TM predicts that LiAlSe2 (lithium aluminum selenide) (I-42d, #122) (using the LiGaSe2 cell parameters) has a calculated smallest direct gap of 3.104 eV. Experimentally, unstrained LiAlSe2 (Pna21) has a band gap of 3.6 eV (powder, optical band gap).

r2SCAN+rVV10 gives S4Sn2Te2Zr (P-3m1, #164) a lattice constant a of 3.794 Å, a lattice constant c of 18.79 Å, a density of 5.048 g/cm³, a mean distance to the nearest neighbour of 2.671 Å, a shortest distance from S to its first shell of neighbours of 2.597 Å and a longest distance from S to its first shell of neighbours of 2.616 Å.

GGA-PBEsol gives HfMo4O16Zr (C2, #5) a mean electron mass of 1.61 m_e.

r2SCAN+D3(BJ) gives S2Sc6Se2Te5 (C2/m, #12) a volume of 27 Å³/atom.

MN12-SX predicts that Z phase (CrNNb) has a density of states within about 0.2 eV of the Fermi level of 0.280 states/eV per atom.

HSE predicts that TaMoCo5Pt (Amm2) has a net moment of 0.8 μB/atom.

HSE gives In3O8ScSr2 (R-3m, #166) (using the Sr2In3GaO8 cell parameters) a calculated smallest direct gap of 3.719 eV.

DSH predicts that BeMnS2 (I-42d, #122) (at 4.5 gigapascals) has a net moment of 0.0 μB/atom.

r²SCAN predicts that MnGe4S5 (I4) (remark: not the ground state; doubtful) has a mean electron mass of 0.35 m_e.

GGA-PBEsol predicts that CaAuP (I-4m2) has a density of states within about 0.2 eV of the Fermi level of 0.267 states/eV per atom, a shear modulus (Hill average) of 27.55 GPa, a Young's modulus (Hill average) of 74.27 GPa, an elastic constant C11 of 110.5 GPa, an elastic constant C12 of 53.41 GPa and an elastic constant C13 of 63.87 GPa.

LC-ωPBE predicts that magnesium metasilicate post-perovskite has a calculated band gap of 13.2 eV. In experiments on MgSiO3 (enstatite, Pbca), the band gap is 8.8 eV (300 K, normal-incidence specular reflectance).

LDA predicts that BiLi3S4 (I4/mmm, #139) (remark: doubtful: it includes the strain energy of another functional's geometry) has an energy of formation of -0.8 eV/atom.

SevenNet-l3i5 (machine-learned potential) gives CrAsS2 (C2/m) (remark: doubtful: it relaxed to a cell whose proportions differ from the given one's by over 8%) a bulk modulus of 118 GPa.

r²SCAN gives SnYZn (P63/mmc, #194) ((0001) in-plane biaxial strain of +0.5%) a volume of 23 Å³/atom.

WC gives C2KO6Tl (R-3, #148) (remark: doubtful) a mean electron mass of 1.03 m_e.

rev-vdW-DF2 predicts that Hf2Sn3Se10 (P-3m1) has an energy of formation of -0.7 eV/atom.

GGA-PBEsol gives HfNi3P4PdTi2 (Pm, #6) ((001) in-plane biaxial strain of -2%) a density of states within about 0.4 eV of the Fermi level of 0.362 states/eV per atom, an energy relative to the unstrained cell of 11.08 meV/atom and a mean in-plane stress, positive in tension of -6.614 GPa.

r²SCAN gives Al5GaAs5Se (P1) a density of 4.914 g/cm³, a mean distance to the nearest neighbour of 2.596 Å, a lattice constant a of 6.455 Å, a lattice constant b of 6.468 Å, a lattice constant c of 6.490 Å and a mean distance from the Ga site to its 6 nearest neighbours of 2.702 Å.

HSE gives Zn2OCl2 (Fddd) (+1% uniaxial strain along [001]) a volume of 17 Å³/atom.

r2SCAN+D3(BJ) gives NbSe6Te2Zr3 (P3m1, #156) a density of states within about 0.4 eV of the Fermi level of 0.432 states/eV per atom.

GGA-PBEsol predicts that Na4CsH5 (R-3m) has a volume of 17 Å³/atom.

PET-OMAD-S (machine-learned potential) gives IIn2LiTe3 (Cm, #8) an energy of formation of -0.5 eV/atom.

PET-OMat-S (machine-learned potential) gives α-sodium monouranate a volume of 14 Å³/atom. Measurements on Na2UO4 (Pccn) find a volume of 14.49 Å³/atom (diffraction).

GGA-PBEsol predicts that Cl3IO8Rb4 (Imm2, #44) (uniaxially strained by +2% along [010]) has a hole mass (harmonic mean over directions) of 1.723 m_e, an energy relative to the unstrained cell of 0.470 meV/atom and a uniaxial stress, positive in tension of 0.515 GPa.